First-principles data

In3GaP4 (R3m); PBEsol; lattice parameter along the a axis 4.080 angstrom; lattice parameter c 40.07 angstrom; mass density 4.641 g/cm³; average distance from each atom to its closest neighbor 2.471 angstrom
MoSeTe (P63mc); r2SCAN+rVV10; lattice parameter along the a axis 3.426 angstrom; lattice parameter c 13.60 angstrom; mass density 7.265 g/cm³; average distance from each atom to its closest neighbor 2.602 angstrom
WVS4 (P-6m2), +0.5% biaxial strain in the (0001) plane; PBE+D3(BJ); lattice parameter along the a axis 3.164 angstrom; lattice parameter c 11.84 angstrom; mass density 5.872 g/cm³; average distance from each atom to its closest neighbor 2.378 angstrom; minimum first-shell distance around S 2.348 angstrom; maximum first-shell bond length around sulfur 2.408 angstrom
ordered Hf0.5Ti0.5Te2 (P-3m1); PBE+D3(BJ); lattice parameter along the a axis 3.792 angstrom; lattice parameter c 12.93 angstrom; mass density 7.598 g/cm³; average distance from each atom to its closest neighbor 2.811 angstrom; minimum first-shell distance around Ti 2.765 angstrom; maximum first-shell bond length around titanium 2.765 angstrom
ordered Mg0.25Zn0.75O (P3m1), +2.4% biaxial strain in the (11-20) plane; PBEsol; lattice parameter along the a axis 3.286 angstrom; lattice parameter c 10.60 angstrom; mass density 4.888 g/cm³; average distance from each atom to its closest neighbor 1.984 angstrom; minimum first-shell distance around Mg 1.972 angstrom; maximum first-shell bond length around magnesium 2.009 angstrom
TaCrAlC (P-3m1), at 5 GPa; r2SCAN; lattice parameter along the a axis 2.956 angstrom; lattice parameter c 13.09 angstrom; mass density 9.113 g/cm³; average distance from each atom to its closest neighbor 2.201 angstrom; minimum first-shell distance around Ta 2.146 angstrom; maximum first-shell bond length around tantalum 2.146 angstrom
ordered SrHf0.5Ti0.5O3 (Amm2), -2% uniaxial strain along [010]; PBE; lattice parameter along the a axis 8.037 angstrom; lattice constant b 5.650 angstrom; lattice parameter c 5.852 angstrom; mass density 6.219 g/cm³; average distance from each atom to its closest neighbor 2.088 angstrom; minimum first-shell distance around O 1.857 angstrom
YbMg2Bi2 (P-3m1), +2.4% biaxial strain in the (0001) plane; PBE; lattice parameter along the a axis 4.880 angstrom; lattice parameter c 7.545 angstrom; mass density 6.826 g/cm³; average distance from each atom to its closest neighbor 3.060 angstrom; minimum first-shell distance around Bi 2.994 angstrom; maximum first-shell bond length around bismuth 3.327 angstrom [measured: unstrained YbMg2Bi2 (P-3m1): a = 4.726, c = 7.645 Å (173 K, diffraction)]